DFT results

NiPd5Al2 [Pbam, orthorhombic] by r²SCAN -> volume 14.0 Å³/atom
Y2AgP2O [C2/m] by r²SCAN -> volume 18.7 Å³/atom
Zr4C2Bi [R-3m, rhombohedral] by r²SCAN -> volume 18.3 Å³/atom
HfZrCo2Zn [Imm2, orthorhombic] by r²SCAN -> volume 15.6 Å³/atom
Ac5O4(SeO3)2Cl3 [C2/m, monoclinic] by r²SCAN -> volume 19.2 Å³/atom
Ba3YTe4 [Cmmm, orthorhombic] by r2SCAN+rVV10 -> volume 38.6 Å³/atom
YMg6Ti [P4/mmm] by r²SCAN -> volume 22.9 Å³/atom
VMnAlB2 [Amm2, orthorhombic] by r²SCAN -> volume 9.9 Å³/atom
Ti6NbCo5 [Immm, orthorhombic] by r²SCAN -> volume 13.9 Å³/atom
Pt8Zn2As [P4/mmm, tetragonal] by r²SCAN -> volume 15.4 Å³/atom
K2RaTa2O7 [I4/mmm, tetragonal] by r²SCAN -> volume 15.0 Å³/atom
Sr2GdRuO6 [C2/m, monoclinic] by r²SCAN -> volume 13.9 Å³/atom
MgNbNi2Sn2 [R3m] by r²SCAN -> volume 18.1 Å³/atom
SrMg16Al12 [R3m, rhombohedral] by r²SCAN -> volume 20.4 Å³/atom
Fr5Sb2Br12 [C2/m, monoclinic] by r2SCAN+rVV10 -> volume 49.4 Å³/atom
YCo2Ga2B [P4/mmm, tetragonal] by r²SCAN -> volume 14.0 Å³/atom
VS2Br2 [C2/m, monoclinic] by r2SCAN+rVV10 -> volume 23.2 Å³/atom
RhPdCuGe [F-43m, cubic] by r²SCAN -> volume 13.4 Å³/atom
EuGeS3 [P-1, triclinic] by r2SCAN+rVV10 -> volume 24.5 Å³/atom
ZrTaSb [I4/mmm, tetragonal] by r²SCAN -> volume 21.1 Å³/atom
KCu2TaSe4 [Ama2] by r2SCAN+rVV10 -> volume 25.3 Å³/atom; vs experiment: volume 25.52 Å³/atom (diffraction)
Ra(BF4)Cl [Pmn2_1, orthorhombic] by r²SCAN -> volume 17.6 Å³/atom
ZrNiSb [P-6m2, hexagonal] by r²SCAN -> volume 18.6 Å³/atom
CuTiTeO6 [C2/c] by r2SCAN+U -> volume 11.3 Å³/atom
SrPuNi2P2 [P-3m1, trigonal] by r²SCAN -> volume 18.5 Å³/atom
CsYGeI6 [P312, trigonal] by r2SCAN+rVV10 -> volume 48.4 Å³/atom
ScMgAu [P-62m, hexagonal] by r²SCAN -> volume 20.1 Å³/atom
Na2Cr2AsSe6 [C2/m, monoclinic] by r²SCAN -> volume 22.8 Å³/atom
C20H28Cl2CoN8O12 [P-1, triclinic] by r2SCAN+rVV10 -> volume 9.6 Å³/atom
NaIn4F12 [I4/mmm] by r²SCAN -> volume 16.1 Å³/atom
Mo2CrRh9 [P4/mmm, tetragonal] by r²SCAN -> volume 13.9 Å³/atom
CH4N6 [P2_1/c, monoclinic] by r2SCAN+rVV10 -> volume 8.9 Å³/atom; vs experiment: volume 9.62 Å³/atom (293 K, diffraction)